Computed values

1. Al3As2Sb (P3m1): PET-OMAD-S (machine-learned potential) bulk modulus B 61 GPa
2. cubic SrTiO3 (Pm-3m), at 4.5 GPa: DFT (PBEsol) bulk modulus B 206 GPa [experimental value: SrTiO3 (tausonite, Pm-3m) at ambient pressure: bulk modulus 176 GPa (powder, isothermal, static compression)]
3. CaGe2 (calcium digermanide) (P-3m1): PET-OMat-S (machine-learned potential) bulk modulus B 51 GPa
4. rock-salt germanium telluride: DFT (PBEsol) bulk modulus B 57 GPa [experimental value: GeTe (rhombohedral, R3m): bulk modulus 38.7 GPa (ceramic, 300 K, derived from ultrasonic sound velocities)]
5. Cd2SeTe (R3m): DFT-LDA bulk modulus B 54 GPa
6. YLuO3 (P3m1): DFT (PBEsol) bulk modulus B 160 GPa
7. B3P2As (Imm2): rev-vdW-DF2 bulk modulus B 150 GPa
8. NiSi (nickel monosilicide) (Pmmn): optB88-vdW bulk modulus B 148 GPa [experimental value: bulk modulus 162 GPa (powder, 300 K, diamond anvil cell XRD to 44 GPa)]
9. Cs2AgGaF6 (Fm-3m): DFT (PBEsol) bulk modulus B 52 GPa
10. ordered ZnTe0.75Se0.25 (P-43m): PET-MAD-S 1.6 (machine-learned potential) bulk modulus B 49 GPa
11. Lu2HgS4 (Fd-3m): MACE-MPA-0 (machine-learned potential) bulk modulus B 60 GPa
12. MgHf2O5 (Cmcm): SevenNet-0 (machine-learned potential) bulk modulus B 141 GPa
13. CdMnSeTe (P3m1): MACE-MPA-0 (machine-learned potential) bulk modulus B 37 GPa
14. InGa2P2As (Imm2): DFT (PBE) bulk modulus B 65 GPa
15. FePtCo6 (P4/mmm): SevenNet-l3i5 (machine-learned potential) bulk modulus B 209 GPa
16. wurtzite lithium iodide: DFT (PBEsol) bulk modulus B 16 GPa [experimental value: LiI (NaCl structure, Fm-3m): bulk modulus 17.1 GPa (298 K, adiabatic)]
17. CaSrZr2O6 (Pmm2): MACE-MPA-0 (machine-learned potential) bulk modulus B 120 GPa
18. TiMoN2 (P-3m1): SevenNet-l3i5 (machine-learned potential) bulk modulus B 268 GPa
19. ordered AlSe0.75S0.25 (P3m1): r2SCAN+D3(BJ) bulk modulus B 32 GPa
20. Pt2Ga (P-62m): PET-OMat-S (machine-learned potential) bulk modulus B 195 GPa
21. Al (Fm-3m): PET-OMat-S (machine-learned potential) bulk modulus B 76 GPa [experimental value: bulk modulus 70 GPa (typical value)]
22. AuAlSn2 (P-3m1): PET-MAD-S 1.6 (machine-learned potential) bulk modulus B 70 GPa
23. CsLuF4 (R-3m): PET-MAD-S 1.6 (machine-learned potential) bulk modulus B 59 GPa
24. ordered AlAs0.5Sb0.5 (R3m), at 2 gigapascals: PET-OMat-S (machine-learned potential) bulk modulus B 65 GPa